First-principles data

[HSE06] ZrPt₂Mg [P4₂/mmc]: computed bandgap = 0.00 eV
[r²SCANh] Ga₄Al₂PSb₅ [R3], -3% isotropic strain within the (101̄0) plane: computed bandgap = 0.63 eV
[HSE06] ZrTa₂Ti₃Sn₃ [Amm2], in the unit cell of Hf₂ZrTi₃Sn₃: computed bandgap = 0.00 eV
[HSE06+D3(BJ)] silicon phosphide [P3̄m1]: computed bandgap = 0.78 eV; vs measured: SiP (Cmc21): band gap = 1.71 eV
[HSE06] TiMoIr₄Ag₂ [P4̄m2]: computed bandgap = 0.00 eV
[PBEsol] Ta₃Ru₃Pd₂ [Pmmm], -1.5% isotropic strain within the (100) plane: computed bandgap = 0.00 eV
[BLYP] Sr₃Mg₂Ag₂Sb₄ [P3̄m1]: computed bandgap = 0.43 eV
[SCAN0] ZnGaF₅ [Immm]: computed bandgap = 7.60 eV
[GW (G0W0 from r²SCAN)] β-SbO2 [C2/c]: computed bandgap = 3.96 eV; vs measured: SbO2 (phase not stated): optical gap = 2.95 eV (UV spectroscopy)
[r2SCAN] ErLi₂Au₃ [P4/mmm], in the unit cell of LaLi₂Au₃: computed bandgap = 0.00 eV
[PBE0] rock-salt YN [Fm-3m], +1% uniaxial strain along [001]: computed bandgap = 1.74 eV; vs measured: unstrained YN (Fm-3m): band gap = 1.5 eV
[LDA] niobium pentaiodide [P1̄], under 4 GPa pressure: computed bandgap = 0.34 eV; vs measured: NbI5 (phase not stated) at ambient pressure: band gap = 1.0 eV
[HSE06] PbGeSO6 [P312]: computed bandgap = 4.59 eV
[HSE06] KBaHgSb [P4̄3m]: computed bandgap = 1.24 eV
[PBEsol+DMFT] Hf₂ReMn₃ [R3̄m]: computed bandgap = 0.00 eV
[M06-2X] BaBi₂Al₂O₇ [R32], uniaxial [0001] strain of -1%: computed bandgap = 7.38 eV
[vdW-DF-C09] NaGaTe₂ [P4̄m2], +0.5% isotropic strain within the (001) plane: computed bandgap = 0.24 eV
[PBEsol+SOC] AuPd₄In [Cmmm]: computed bandgap = 0.00 eV
[GW (G0W0 from PBEsol)] beta-Li3PO4 [Pmn21], -2% uniaxial strain along [100]: computed bandgap = 8.96 eV; vs measured: unstrained Li3PO4 (Pnma): optical gap = 8.16 eV (single crystal, 293 K, optical absorption edge at K = 100 cm-1)
[HSE06+D3(BJ)] SbP5 [Cm], -4.5% biaxial strain in the (001) plane: computed bandgap = 0.00 eV
[rev-vdW-DF2] Re₂MoTe₆ [C2/m], in the unit cell of Ta₂MoTe₆: computed bandgap = 0.00 eV
[HSE06] chromium disilicide [Fddd], applied [010]–[100] shear of +3.38% (remark: doubtful): computed bandgap = 0.68 eV; vs measured: unstrained CrSi2 (C40 hexagonal, P6222): band gap = 0.35 eV (indirect)
[HISS] Hf2CoCu3Al2 [P3m1]: computed bandgap = 0.00 eV
[HSE03] Hf₄VS₈Te₂ [P3m1]: computed bandgap = 0.00 eV
[evGW@r²SCAN] BeZnSeTe [Pmm2]: computed bandgap = 2.88 eV
[r2SCAN] ordered Mg₀.₇₅Cd₀.₂₅O [R3̄m], in the unit cell of Mg₃ZnO₄: computed bandgap = 3.35 eV
[PBEsol+D3] C18H10I2N2O4 [P21/c]: computed bandgap = 0.00 eV
[evGW0@r²SCAN] Y₂ScInN₄ [Pmmm]: computed bandgap = 1.48 eV
[r2SCAN] Anh-B (Mg₁₄Si₅O₂₄): computed bandgap = 5.77 eV
[r2SCAN] strontium iron niobate [C2/m], uniaxial [010] strain of -1.2% (remark: not the ground state): computed bandgap = 0.95 eV; vs measured: unstrained Sr2FeNbO6 (cubic double perovskite, Fm-3m): band gap = 2.06 eV
[HSE06] Na₂InGaTe₄ [Amm2]: computed bandgap = 1.21 eV
[TM] Cs₂NaNbOF₅ [I4mm]: computed bandgap = 0.00 eV